r2SCAN predicts that GdZr7O15F (space group P1) has a mean atomic volume of 11.7 Å³/atom.
r2SCAN gives Mo3Co2Si3 (space group Pm, No. 6) a mean atomic volume of 12.4 Å³/atom.
HSE06 predicts that Ca6NiCu5As6 (space group P-62m, No. 189) has a mean atomic volume of 20.0 Å³/atom.
Experiment gives Sr2CeIrO6 (P21/c) a volume of 14.07 Å³/atom (diffraction). r2SCAN+U predicts that double perovskite Sr2CeIrO6 has a mean atomic volume of 14.1 Å³/atom.